Calculated properties

[r2SCAN+rVV10] Hf₃Cr₂N₅(110) surface (I4/mmm), 8.8 Å thick: surface energy per unit area = 1.57 J/m^2
[optB88-vdW] TiNb2As (I-4): mean density of states in a window of roughly ±0.4 eV centred on EF = 0.844 states/eV per atom
[HSE06] In3GaTe3S (Cm), neutral S vacancy, 32-atom cell: calculated widest band gap in the vicinity of the Fermi level = 0.226 eV, calculated E_LUMO − E_HOMO = 0.226 eV
[PBEsol] palladosilicide (Pd₂Si): mean density of states in a window of roughly ±0.4 eV centred on EF = 0.216 states/eV per atom
[SevenNet-l3i5 (machine-learned potential)] wurtzite CdO: mean atomic volume = 17.1 Å³/atom [measured: CdO (Fm-3m): volume = 12.94 Å³/atom (diffraction)]
[r2SCAN] TiSnS₃Se, neutral Sn-on-Ti antisite defect (Sn_Ti) (next to 4 S and 2 Se) in a sheet, 36-atom supercell, referenced to the pure elements: defect formation energy = 3.10 eV
[HLE17] PbGeGa₂F₁₀ (C2) (remark: doubtful): directionally averaged hole effective mass (harmonic mean) = 5.924 mₑ
[rMS-RPBEl] BaHfAs2 (P63/mmc), (11-20) surface, 10.0 Å film (remark: doubtful: it includes the strain energy of another functional's geometry): surface energy per unit area = 0.68 J/m^2
[r2SCAN] SrLaAg₂Ge₂ (P3̄m1), neutral vacancy on the Sr sublattice (V_Sr), periodic cell with 24 atoms: mean density of states in a window of roughly ±0.4 eV centred on EF = 0.686 states/eV per atom
[MACE-MPA-0 (machine-learned potential)] M-carbon (C) (C2/m), neutral C vacancy (site 4 of 4), 32-atom cell, from the pure elements: defect formation energy = 4.62 eV
[r2SCAN] Cd₄GeSiO₈ (P2/m), neutral vacancy on the O sublattice (V_O) (next to 1 Si), 28-atom supercell, referenced to the pure elements: defect formation energy = 4.31 eV
[r2SCAN] La2Pt4AlGe3 (P-4m2): a-axis lattice constant = 4.360 angstrom, c-axis lattice parameter = 10.21 angstrom
[PBEsol] Ni₈CuAg₅ (Amm2): E_f = 0.17 eV per atom
[PBEsol] VHf₂NbC₄(010) surface (C2/m), 6.3 Å thick: surface energy per unit area = 3.40 J/m^2
[r2SCAN+SOC] LaTaN₂O (Fmm2), Si-for-N substitution (Si_N) (6-fold site), substituted fraction x = 1/16 (remark: doubtful: it includes the strain energy of another functional's geometry): substitution energy E_sub = 6.49 eV
[HSE06] NiAgAl₂ (Fm3̄m): mean atomic volume = 13.9 Å³/atom